Computed values

Within r²SCAN, Ag₂PdY₃ (P3̄m1) (same cell size and shape as Y₃PdZn₂) is found to have a computed band gap Eg of 0.00 eV.
Fe₄Y₂Si₃Ge (Amm2) (biaxial ε∥ = -2.4%, (001) plane) was studied in HSE, where its computed band gap Eg equals 0.00 eV.
Within HSE, Tl₂Li₃Br₅ (C2/m) (biaxial ε∥ = +0.5%, (001) plane) is found to have a computed band gap Eg of 3.98 eV.
Within LDA (VWN), TiSe (P6₃/mmc) (under uniaxial strain of -1% in the [0001] direction) is found to have a computed band gap Eg of 0.00 eV.
Ga₂AlNAs₂ (Imm2) was studied in GAM, where its computed band gap Eg equals 0.00 eV.
Sn₃Ti₂S₇Se₃ (P3m1) (under uniaxial strain of -0.75% in the [112̄0] direction) was studied in HSE06+D3(BJ), where its computed band gap Eg equals 0.63 eV.
Within HSE, NbWTa (Amm2) is found to have a computed band gap Eg of 0.00 eV.
MgScZr (I4mm) was studied in HSEsol, where its computed band gap Eg equals 0.00 eV.
Within HSE06+D3(BJ), V2SnWS8 (Pmm2) is found to have a computed band gap Eg of 0.00 eV.
Within HSE12s+SOC, NbMo5PtAg (Pmm2) is found to have a computed band gap Eg of 0.00 eV.
Ru₅Ta (Amm2) was studied in HSE12s, where its computed band gap Eg equals 0.00 eV.
IrCuZnGa (I-4m2) was studied in r²SCAN, where its computed band gap Eg equals 0.00 eV.
As measured, unstrained GeO2 (rutile, P42/mnm) has a band gap of 4.6 eV (single crystal, spectroscopic ellipsometry). rutile GeO₂ (under +3% shear between [001] and [100]) was studied in r²SCAN, where its computed band gap Eg equals 2.39 eV.
Within HSE, Al3GaN2AsP (Cm) is found to have a computed band gap Eg of 0.00 eV.
HgSb₂S₂Cl₂ (C2/m) was studied in DD-r2SCANH, where its computed band gap Eg equals 1.87 eV.
As measured, unstrained ZnTe (zinc blende, F-43m) has a band gap of 2.25 eV. Within DD-RSH-CAM, zinc-blende ZnTe (-1.5% biaxial strain parallel to (001), zero out-of-plane strain) is found to have a computed band gap Eg of 2.76 eV.